DFT results

formula  space group  expt.  method  remark  result
Tl2B2S5  Cmcm, No. 63  -  r²SCAN+rVV10 shifted to the HSE06 gap  -  n (E ∥ a, λ = 589 nm) 2.74; real part of the refractive index for E ∥ b at 589 nm 2.62; refractive index at 589 nm for light polarized along c 2.33
V6MnGa  Pm-3  -  DFT (r2SCAN)  -  interband imaginary permittivity ε″ at 0.5 eV 107; interband imaginary permittivity ε″ at 0.75 eV 90; interband imaginary permittivity ε″ at 1 eV 69; interband imaginary permittivity ε″ at 1.25 eV 56; interband imaginary permittivity ε″ at 1.5 eV 44; interband imaginary permittivity ε″ at 2 eV 29
CaZnSi2N4  I-4  -  DFT (r2SCAN)  -  average electron effective mass 0.37 m0
HfSn  P213  -  DFT (r2SCAN)  -  Hf 5d partial density of states at the Fermi level per eV per Hf atom 1.20; Sn 5s partial density of states at the Fermi level per eV per Sn atom 0.022; Sn 5p partial density of states at the Fermi level per eV per Sn atom 0.42
SrPt3Ge  P4/nmm, No. 129  -  DFT (r2SCAN)  -  elastic stiffness constant C11 194 GPa; elastic stiffness constant C12 68.3 GPa; elastic stiffness constant C13 120 GPa; elastic stiffness constant C33 225 GPa; elastic stiffness constant C44 64.1 GPa; elastic stiffness constant C66 54.7 GPa
Np2VCl8  C2/m, No. 12  -  r²SCAN+U+rVV10  -  mean Bader basin volume V_Bader of Np 20.0 Å3; mean Bader basin volume V_Bader of V 11.8 Å3; mean Bader basin volume V_Bader of Cl 28.0 Å3
CrAu5  Amm2  -  DFT (r2SCAN)  -  Cr 3d partial density of states at the Fermi level per eV per Cr atom 0.35; Au 5d partial density of states at the Fermi level per eV per Au atom 0.072
SrAuZn2In  I4mm, No. 107  -  DFT (r2SCAN)  -  Au 5d electron count per atom (filled states) 9.8; EF-referenced center of mass of the occupied Au 5d partial DOS -4.79 eV; Zn 3d electron count per atom (filled states) 10; EF-referenced center of mass of the occupied Zn 3d partial DOS -7.40 eV; In 5s electron count per atom (filled states) 1.6; EF-referenced center of mass of the occupied In 5s partial DOS -5.61 eV
KMnW2O8  C2/m  -  r²SCAN+U  -  hole effective mass along [100] 3.1 m0; hole mass along the b-axis 9.2 m0
Tl2Fe3S4  Ibam, No. 72  volume 21.13 Å³/atom (diffraction)  DFT (r2SCAN)  -  average volume per atom 21.6 Å^3/atom
TmNiSb  F-43m  band gap 0.26 eV (polycrystal, 97% dense, Arrhenius fit of the intrinsic resistivity above 750 K)  hybrid DFT (HSE06)  4f levels left out  computed smallest valence-to-conduction band separation at the same k-point 1.52 eV; computed band gap with SOC 0.39 eV; computed direct band gap with SOC 1.45 eV
MnRh2IrS8  P2/m, No. 10  -  DFT (r2SCAN)  -  unscreened plasma frequency 2.09 eV; √⟨v_F²⟩ 2.28 ×10⁵ m/s; ρ0λ product 28.2 ×10⁻¹⁶ Ω m²; ħω_p,min 1.39 eV; largest principal value of ωp 2.43 eV; resistivity × MFP along the best axis 22.9 ×10⁻¹⁶ Ω m²
La2MnGe3  Pmm2, No. 25  -  DFT (r2SCAN)  -  La 5d partial density of states at the Fermi level per eV per La atom 0.64; La 4f partial density of states at the Fermi level per eV per La atom 0.089; Mn 3d partial density of states at the Fermi level per eV per Mn atom 0.44; Ge 4s partial density of states at the Fermi level per eV per Ge atom 0.042; Ge 4p partial density of states at the Fermi level per eV per Ge atom 0.20
CoN2Se2  C2/m, No. 12  -  r²SCAN+rVV10  -  wavelength of the reflectance dip 610 nm; reflectance at the dip 34 %
Sr2CeMnO6  P21/c, No. 14  -  r²SCAN+U  -  Ce 5d electron count per atom (filled states) 1.6; Ce 5d-band center vs. VBM (occupied states) -2.50 eV; Ce 4f electron count per atom (filled states) 0.9; Ce 4f-band center vs. VBM (occupied states) -1.16 eV; Mn 3d electron count per atom (filled states) 4.7; Mn 3d-band center vs. VBM (occupied states) -3.35 eV
Y6Cu5Al  Cmmm, No. 65  -  DFT (r2SCAN)  metallic, and in good metals electrons carry most of the heat  B/G 2.15; vl 4.52 km/s; vt 2.42 km/s; mean acoustic wave velocity 2.70 km/s; characteristic Debye temperature Θ 290 K; minimum phonon thermal conductivity 0.68 W m⁻¹ K⁻¹
AuCr4S8  F-43m, No. 216  -  DFT (r2SCAN)  -  CIE 1976 lightness 60; colour parameter a* -3; color parameter b* -9; C* 9
LaIr2P  Cmcm, No. 63  -  DFT (r2SCAN)  -  ρ × λ (worst axis) 41.6 ×10⁻¹⁶ Ω m²
C2H8N10O2  P21/c, No. 14  -  r²SCAN+rVV10 shifted to the HSE06 gap  -  static index of refraction (electronic only) 1.80; electronic dielectric constant 3.26; refractive index at 589 nm 1.85; static electronic birefringence 0.424; Δn(589 nm) 0.473; Abbe no. 22
Tl4PaU3O12  Im-3m  -  r²SCAN+U  -  max. atomic-sphere spin moment ms 0.93 μ_B
GeSbSe  Pnna  -  r²SCAN+rVV10  -  average Bader charge of Ge 0.46 e; average Bader charge of Sb 0.11 e; average Bader charge of Se -0.57 e
Y3RhAu  P-1, No. 2  -  DFT (r2SCAN)  -  minimum Y–Rh interatomic distance 2.70 Å; minimum Y–Au interatomic distance 3.01 Å
Ag2ZrTi2S6  P-31m  -  hybrid DFT (HSE06)  -  computed band gap Eg 0.83 eV
KCuFe2Cl8  P-3, No. 147  -  hybrid DFT (HSE06)  -  computed band gap Eg 1.92 eV
Ni7GaSb2  I4/mmm, No. 139  -  DFT (r2SCAN)  -  interband imaginary permittivity ε″ at 3 eV 9.9; interband imaginary permittivity ε″ at 5 eV 7.4
C12H12CoS  C2  -  r²SCAN+rVV10  -  K0 12 GPa
U3NpOs2  Cm, No. 8  -  DFT (r2SCAN)  -  mean Bader basin volume V_Bader of U 17.7 Å3; mean Bader basin volume V_Bader of Np 17.6 Å3; mean Bader basin volume V_Bader of Os 19.8 Å3
TlAg2SbCl6  R-3  -  r²SCAN+rVV10  -  computed smallest valence-to-conduction band separation at the same k-point 2.75 eV; computed band gap with SOC 2.57 eV
potassium hexabromoselenate(IV) (K2SeBr6)  P4/mnc, No. 128  K2SeBr6 (Fm-3m): bulk modulus 16.7 GPa (Brillouin scattering / ultrasonics)  r²SCAN+rVV10  -  hydrostatic pressure coefficient of the energy gap -99.6 meV/GPa; computed ∂Eg/∂(ln V) 1.81 eV; computed derivative of the smallest direct gap with respect to ln V 0.87 eV; hydrostatic bulk modulus 18.1 GPa
CaBi4Cu3O12  Im-3, No. 204  -  r²SCAN+U  -  mean Bader basin volume V_Bader of Ca 13.2 Å3; mean Bader basin volume V_Bader of Bi 14.7 Å3; mean Bader basin volume V_Bader of Cu 11.3 Å3; mean Bader basin volume V_Bader of O 13.2 Å3
Y3ZnGa3Sn2  P-62m, No. 189  -  DFT (r2SCAN)  -  real part of the dielectric function at 633 nm 1.7; imaginary part of the dielectric function at 633 nm 28
Y4Ru2In5  P2/m  -  DFT (r2SCAN)  -  average Bader charge of Y 1.53 e; average Bader charge of Ru -1.58 e; average Bader charge of In -0.59 e